Calculated properties

PET-MAD-S 1.6 (machine-learned potential) gives a Zn-for-Al substitution (site 2 of 4) in rhombohedral Hf3WAl8 (R3m) (substitution level 1/32) a substitution energy E_sub of 0.0 eV.

r²SCAN+SOC gives a (110)-oriented tetragonal MgSc2Ir surface (P4/mmm) (13.2 Å thick film) a surface energy σ of 1.1 J/m2.

r²SCAN+rVV10 gives orthorhombic CrF5 (Pbcm) a lattice constant a of 7.482 Å, a b of 7.499 Å and a cell parameter along the c axis of 5.498 Å. Measurements on CrF5 (Pbcm) find a = 7.829, b = 7.534, c = 5.518 Å (on the paper's own axes).

DFT (PBEsol) predicts that tetragonal SrNbIr (P4/nmm) (remark: without LO-TO splitting) has a highest phonon wavenumber at q = 0 (without LO–TO splitting) of 248 cm-1.

DFT-LDA gives a neutral Ga self-interstitial in tetragonal In4Ga3Sb7 (I-4m2) (28-atom simulation cell, with respect to the elemental phases) (remark: doubtful: it includes the strain energy of another functional's geometry) a defect formation energy of 1.3 eV.

LC-ωPBE predicts that S substituting for Se in Ba4SbSe2Br (I4/mmm) (1 in 8) has a calculated maximum gap around the Fermi energy of 5.697 eV and a calculated energy gap between occupied and unoccupied states of 5.697 eV.

SevenNet-0 (machine-learned potential) predicts that Co5Ag3 (Imm2) has a volume per atom of 14 Å3/atom.

r2SCAN meta-GGA gives a neutral C-on-Si antisite (site 1 of 2) in TiMoSiC3 (P3m1) (48-atom cell) an electronic density of states near the Fermi level (within about 0.4 eV) of 0.224 states/eV per atom.

HSE06 hybrid DFT predicts that a (001)-oriented monoclinic SrV2O6 surface (C2/c) (5.6 Å thick film) has an ionization energy of 9.2 eV.

PET-OMAD-S (machine-learned potential) predicts that Ga7N3Sb4 (R3) has an E_f of 0.0 eV/atom.

SevenNet-l3i5 (machine-learned potential) gives monoclinic Ba3Sr3ZrO8 (C2/m) a volume per atom of 20 Å3/atom.

DFT (PBEsol) gives the (100) surface of Fe2Co5Ge (Pbam) (12.2 Å film) a vacuum work function of 4.3 eV.

vdW-DF2 predicts that a Zr-for-Ca substitution in rhombohedral CaMgY2Au4 (R-3m) (substitution level 1/4) (remark: doubtful: it includes the strain energy of another functional's geometry) has a substitution energy E_sub of 1.2 eV.

r2SCAN meta-GGA predicts that a La-for-Y substitution in cubic Y2PdGa (Fm-3m) (substitution level 1/16) has an electronic density of states near the Fermi level (within about 0.4 eV) of 0.583 states/eV per atom.

DFT (PBEsol) predicts that orthorhombic Ba3MgGe2 (Ibam) has a lowest optical phonon frequency at Γ (imaginary shown as negative) of 40.11 cm-1.

DFT (PBEsol) gives a (100)-oriented orthorhombic Cd4ZnS5 surface (Imm2) (4.0 Å thick film) a conduction band minimum below the vacuum level of 3.8 eV.